Computed values

[SevenNet-l3i5 (machine-learned potential)] ordered Ta0.5Nb0.5P [Imm2]: V/N = 16.1 Å^3/atom
[DFT (PBE)] HgB2TiO6 [R-3], -0.75% biaxial strain in the (0001) plane: V/N = 10.8 Å^3/atom
[DFT (PBEsol)] ordered Sc0.5Ga0.5N [R-3m]: V/N = 10.3 Å^3/atom
[DFT (PBEsol)] Cs2AuTlI6 [P4/mmm], at 8 GPa: V/N = 33.9 Å^3/atom
[PET-MAD-S 1.6 (machine-learned potential)] WMn2Sn [Fm-3m], +1.2% biaxial strain in the (001) plane: V/N = 14.0 Å^3/atom [observed: unstrained WMn2Sn (Fm-3m): volume 15.75 Å³/atom (diffraction)]
[DFT (PBEsol)] hcp Cr: V/N = 11.5 Å^3/atom [observed: Cr (Im-3m): volume 11.99 Å³/atom (diffraction)]
[DFT (PBE)] NiCuIn [P3m1]: V/N = 14.7 Å^3/atom
[r2SCAN meta-GGA] ordered GeS0.2Te0.8 [Cm]: V/N = 26.6 Å^3/atom